Simulation summary

Calculations on Co6HfZr2Si6 (#12) (biaxially strained by +1% in the (100) plane) with PBE yield a volume of 13.6 Å³/atom.
With rev-vdW-DF2, we obtain for ZnSnO2 (#129) (remark: without LO-TO splitting) a highest Γ-point phonon frequency of 562 cm^-1.
With MACE-MPA-0 (machine-learned potential), we obtain for ordered NiGe0.5Si0.5 (#25) (+1.5% strain applied along the [100] axis) (remark: doubtful) a strain energy Es of 0.400 meV atom⁻¹ and a uniaxial stress (tension positive) of 0.706 GPa.
With SevenNet-0 (machine-learned potential), we obtain for HfTaMoSi6 (#3) (biaxially strained by +2.4% in the (100) plane) a strain energy Es of 12.49 meV atom⁻¹ and a mean biaxial stress (tension positive) of 5.447 GPa.
With HSE06+D3(BJ)-ATM, we obtain for Mg2Zn3S5 (R3m) a calculated minimum direct energy gap of 3.622 eV.
With LDA, we obtain for Pt4AgCuIn2 (#123) (-4.5% strain applied along the [110] axis) a unit-cell edge length a of 3.945 Å, a c of 7.814 Å, a crystallographic density Dx of 16.15 g cm⁻³, a mean nearest-neighbour distance of 2.722 Å, a shortest Pt–neighbor distance in the first coordination shell of 2.722 Å and a maximum distance from Pt to its first-shell neighbors of 2.856 Å.
With PBEsol, we obtain for Cu3Au-type MnZn3 (ferromagnetic order) (remark: doubtful: it includes the strain energy of another functional's geometry) an E_f of -0.03 eV per atom.
Calculations on SrLa2ZrO6 (P21/c) (on the lattice of BaLa2ZrO6) with HSE06@PBE yield a calculated E_gap of 4.35 eV.
Calculations on MgLu (Pm-3m) (on the lattice of MgY) with PBE yield a density of states within about 0.2 eV of the Fermi energy of 1.107 states/eV per atom, an average electron speed at the Fermi level of 3.935 10⁵ m/s, an isotropically averaged Drude plasma energy of 4.684 eV and a direction-averaged ρλ of 10.67 10⁻¹⁶ Ω m².
With LAK, we obtain for rock salt SrSe an E_f of -2.31 eV per atom. Experimentally, SrSe (Fm-3m) has a formation enthalpy of -385.8 kJ/mol (298 K).
Calculations on ZnSnSb2 (I-42d) (at 2 GPa) with PBEsol yield a calculated E_gap of 0.00 eV. As measured, ZnSnSb2 (chalcopyrite, I-42d) at ambient pressure has a band gap of 0.4 eV (298 K).
With optB88-vdW, we obtain for ordered Ge0.25Si0.75O2 (#71) (under an applied pressure of 8 GPa) a calculated E_gap of 4.33 eV.
Calculations on Ca3MgF8 (#65) (biaxially strained by -1% in the (010) plane) with PBE yield a calculated minimum direct energy gap of 6.653 eV.
With MACE-MPA-0 (machine-learned potential), we obtain for PtCoNi6 (#123) (remark: without LO-TO splitting) a highest Γ-point phonon frequency of 254 cm^-1.
Calculations on FePtNi2 (#216) with PBEsol (remark: doubtful) yield a crystallographic density Dx of 13.13 g cm⁻³, a mean nearest-neighbour distance of 2.473 Å, a unit-cell edge length a of 5.711 Å and a Pt-site bond length averaged over the 8 nearest neighbours of 2.473 Å.
Calculations on ordered Sn0.5Ge0.5 (#186) (+1.6% axial strain along [11-20] at fixed cross-section) with PBE yield a strain energy Es of 2.071 meV atom⁻¹ and a uniaxial stress (tension positive) of 1.380 GPa.
With GFN1-xTB (tight binding), we obtain for ordered Ga0.2Al0.8P (#44) (-0.5% strain applied along the [010] axis) a volume of 21.6 Å³/atom.
With PBE, we obtain for Hf2InS3 (P-3m1) a crystallographic density Dx of 7.103 g cm⁻³, a mean nearest-neighbour distance of 2.723 Å, a unit-cell edge length a of 3.637 Å, a c of 11.59 Å and a Hf-site bond length averaged over the 6 nearest neighbours of 2.560 Å.
With PBE, we obtain for VNbO4 (#119) a density of states within about 0.2 eV of the Fermi energy of 0.542 states/eV per atom, a spin polarisation in the vicinity of the Fermi level of 89.66 % and a highest spin moment of any atom of 1.641 μB.
Calculations on InS (#187) with r2SCAN+rVV10 yield a volume of 26.3 Å³/atom. As measured, InS (Pnnm) has a volume of 23.29 Å³/atom (diffraction).
Calculations on CaCuOS (Pmmm) with MACE-MPA-0 (machine-learned potential) yield a volume of 16.7 Å³/atom.
Calculations on LiCuO (I4/mmm) with revPBE+D3(BJ)+U yield a calculated minimum direct energy gap of 2.275 eV.
With PET-OMat-S (machine-learned potential), we obtain for W (Im-3m) (-3% biaxial strain in the (001) plane) a volume of 15.6 Å³/atom. Measurements on unstrained W (Im-3m) find a volume of 15.85 Å³/atom (298 K, diffraction).
Calculations on RbLaRu2O6 (P4/mmm) with PBE yield a net spin moment of 0.09 Bohr magnetons per atom.
With MACE-MPA-0 (machine-learned potential), we obtain for a two-dimensional crystal of NbZrS2Te2 (-1.2% in-plane biaxial strain) a strain energy Es of 2.498 meV atom⁻¹ and an average in-plane stress σ2D (+ tensile, − compressive) of -0.911 N/m.
With RPBE, we obtain for B2 RuTi (Pm-3m) a volume of 14.9 Å³/atom. Experiment gives RuTi (Pm-3m) a volume of 14.47 Å³/atom (diffraction).
Calculations on rhombohedral Sb (#166) with PBEsol yield a unit-cell edge length a of 4.326 Å, a c of 11.05 Å, a crystallographic density Dx of 6.770 g cm⁻³, a mean nearest-neighbour distance of 2.931 Å, a shortest Sb–neighbor distance in the first coordination shell of 2.931 Å and a maximum distance from Sb to its first-shell neighbors of 2.931 Å. In experiments on Sb (R-3m), a = 4.308 Å (grey, rhombohedral) and the density is 6.7 g/cm³ (antimony, A7 (arsenic type)).
Calculations on Ti3Ni3GeSi2 (#174) with PW91 yield a volume of 13.6 Å³/atom.
With PBE, we obtain for TiTaSi2 (#47) (at the lattice parameters of TiVSi2) a lowest q = 0 optical phonon frequency ν_opt (minus sign if imaginary) of 71.06 cm^-1.
With SevenNet-0 (machine-learned potential), we obtain for TiNb7 (P2/m) an E_f of 0.01 eV per atom.
With r2SCAN, we obtain for Na2Zn2O3 (P21/c) (-3.6% biaxial strain in the (100) plane) a calculated minimum direct energy gap of 1.689 eV.
With PET-MAD-S 1.6 (machine-learned potential), we obtain for ZrSiC2 (#186) a volume of 13.4 Å³/atom.